InAl₃N₄ in Pm3̄m was studied in DFT (PBEsol), where its computed band gap Eg equals 1.91 eV.
Within DFT (PBEsol), C replacing N (C_N) (next to 1 In and 5 Sc) in InSc₃N₄ in Cmmm (x_C = 6.25%) (remark: doubtful) is found to have a cell spin magnetic moment of 0.457 Bohr magnetons and a maximum atom-resolved spin moment of 0.077 Bohr magnetons.
Pb replacing Bi (Pb_Bi) (site 1 of 3) in nevskite (BiSe) (on 1 of 18 sublattice sites) was studied in PBE0 (remark: doubtful: the step to a band edge, which was taken from another method's bands, may not hold here), where its computed electronic gap between occupied and empty levels equals 0.000 eV.
An ultrathin sheet of Ga₃TlGe₄Te₄ in Cm (thickness 1 layer) was studied in PBE+D3(BJ) (remark: doubtful), where its VBM depth below vacuum equals 4.82 eV.
Within DFT (PBEsol), Co replacing Si (Co_Si) in SiSn in R3̄m (on 1 of 14 sublattice sites) is found to have a substitutional energy of 1.41 eV.
A sheet of BiSbS3 in R3m (1 layer) was studied in PBE+D3(BJ), where its formation energy equals -0.35 eV/atom.
As measured, bulk MoWSe4 (alloy, P63/mmc) has a smallest direct gap of 1.56 eV (optical absorption at room temperature). An ultrathin sheet of MoWSe₄ in C2/m (thickness 1 layer) was studied in DFT (PBEsol), where its computed min. direct gap equals 1.593 eV.
Pb replacing Sb (Pb_Sb) in NaSb₃F₁₀ in P6₃ (on 1 of 6 sublattice sites) was studied in RPBE, where its cell spin magnetic moment equals 1 Bohr magnetons and its maximum atom-resolved spin moment equals 0.406 Bohr magnetons.
Within DFT (PBE), V substituting for Mo in C15 ZrMo2 in Fd-3m (1 in 16) is found to have a density of states N(E) averaged over approximately EF ± 0.4 eV of 0.642 states/eV per atom.
RuCoRh in P3m1 was studied in DFT (PBEsol), where its density of states N(E) averaged over approximately EF ± 0.4 eV equals 1.294 states/eV per atom, its electron spin polarization in an energy window around EF equals -9.27 % and its maximum atom-resolved spin moment equals 1.328 Bohr magnetons.
A (101̄0) slab of PbMgNa₂ in P6₃/mmc (thickness t = 8.9 Å) was studied in SevenNet-l3i5+D3(BJ) (machine-learned potential), where its surface energy per unit area equals 0.59 J/m².
A neutral Li vacancy defect (Vac_Li) (next to 8 Li) in AgLi₃ in Fm3̄m (Ag-rich limit, 32-atom supercell) was studied in MACE-MPA-0 (machine-learned potential), where its E_form equals 0.17 eV.
Measurements on undoped GaInP2 (phase not stated) find a band gap of 1.8 eV. Al replacing Ga (Al_Ga) in chalcopyrite GaInP₂ (on 1 of 8 sublattice sites) was studied in HSE06@PBE, where its computed widest gap in the density of states around EF equals 2.013 eV and its computed electronic gap between occupied and empty levels equals 2.013 eV.
Within PW91, a (100) slab of GaCa in Cmcm (thickness t = 7.9 Å) is found to have a WF of 3.01 eV.
A (001) slab of Pt2Mo-type Ni₂V in Immm (thickness t = 15.0 Å) was studied in DFT (r2SCAN), where its WF equals 4.94 eV.
Within vdW-DF, a neutral As vacancy (next to 1 Al and 3 Ga) in Ga2AlAs3 in P3m1 (24-atom cell) (remark: doubtful) is found to have a cell spin magnetic moment of 0.252 Bohr magnetons and a maximum atom-resolved spin moment of 0.047 Bohr magnetons.
A neutral native Tl interstitial (Tlᵢ) in VTlC₂ in R3m (28-atom host supercell, chemical potentials taken from the elemental phases) was studied in SCAN (remark: doubtful: it includes the strain energy of another functional's geometry), where its E_form equals 1.52 eV.
Measurements on the (110) surface of TiO2 (P42/mnm) find an ionisation energy of 7.67 eV (single crystal, (110) face, UPS work function plus XPS valence-band edge). Within PBEsol+U, a (110) slab of rutile (TiO₂) (thickness t = 6.5 Å) is found to have a VBM depth below vacuum of 7.38 eV.
The (010) surface of W3Mo2 in Fmmm (4.5 Å film) was studied in EAM (force field), where its surface energy per unit area equals 2.40 J/m².
Al₂InN₂As in P3m1 was studied in SevenNet-l3i5 (machine-learned potential), where its formation energy equals -0.33 eV/atom.
Within rev-vdW-DF2, an ultrathin sheet of GeSb₂S₂Te₂ in R3m (2-layer-thick film) (remark: doubtful) is found to have an electron affinity (EA) of 4.26 eV.
Within PBE+D3(BJ), a neutral S vacancy defect (Vac_S) (site 1 of 2) in Nb₂S₂SeTe in P3m1 (24 atoms/cell) is found to have an average nearest-neighbor outward relaxation at the defect site of 0.159 Å and a maximum atomic displacement in the host lattice of 0.478 Å.
Within DFT (r2SCAN), Sn replacing Sc (Sn_Sc) in AlSc₂N₃ in Immm (on 1 of 10 sublattice sites) (remark: doubtful: it includes the strain energy of another functional's geometry) is found to have a substitutional energy of 5.63 eV.
A neutral Cu interstitial defect (Cuᵢ) in PtHfSe₄ in P3̄m1 (24-atom host supercell, chemical potentials taken from the elemental phases) was studied in DFT-LDA (remark: doubtful: it includes the strain energy of another functional's geometry), where its E_form equals 0.23 eV.